Computed values

Zr₄O₄Te₃S (I4mm)
functional: TASK
theoretical band gap: 1.39 eV

(112̄0)-oriented Ga₅P₂Sb₃ surface (R3m), 8.3 Å thick film
functional: TASK
theoretical band gap: 1.47 eV
experiment: GaP0.40Sb0.60 (alloy, zinc blende, F-43m): band gap = 1.04 eV (film, 300 K, spectroscopic ellipsometry)

(311)-oriented Au surface (Im3̄m), 6.4 Å thick film
functional: HSE06
theoretical band gap: 0.00 eV
experiment: bulk Au (Fm-3m): band gap = 0 eV (a metal, no gap)

(110)-oriented Ni₂LaGeSb surface (P4/nmm), 8.6 Å thick film
functional: HSE06
theoretical band gap: 0.00 eV

SnAu₂Ba₂ (C2/m)
functional: SCAN+rVV10
theoretical band gap: 0.00 eV

(001)-oriented PbLa surface (I4₁/amd), 5.5 Å thick film
functional: PBEsol
theoretical band gap: 0.00 eV

(110)-oriented NaPSe₃ surface (C2/m), 12.0 Å thick film
functional: r2SCAN
theoretical band gap: 1.60 eV

MgSnN2 (Pna21)
functional: HSE06
theoretical band gap: 2.34 eV
experiment: MgSnN2 (alloy, Fm-3m): band gap = 2.3 eV

(110)-oriented Pb₂SeTe surface (P2/m), 7.7 Å thick film
functional: WC
theoretical band gap: 0.82 eV
experiment: bulk PbSe0.5Te0.5 (alloy, Fm-3m): band gap = 0.3 eV (300 K, optical gap)

(110)-oriented InAu₅ surface (P2/m), 8.5 Å thick film
functional: WC
theoretical band gap: 0.00 eV

GaAlCu₂O₄ (Imm2)
functional: HSE06
theoretical band gap: 2.98 eV
experiment: CuAl0.5Ga0.5O2 (alloy, R-3m): band gap = 2.84 eV (optical absorption)

(112̄0)-oriented RhMgRbCl₆ surface (P312), 6.2 Å thick film
functional: TM
theoretical band gap: 1.19 eV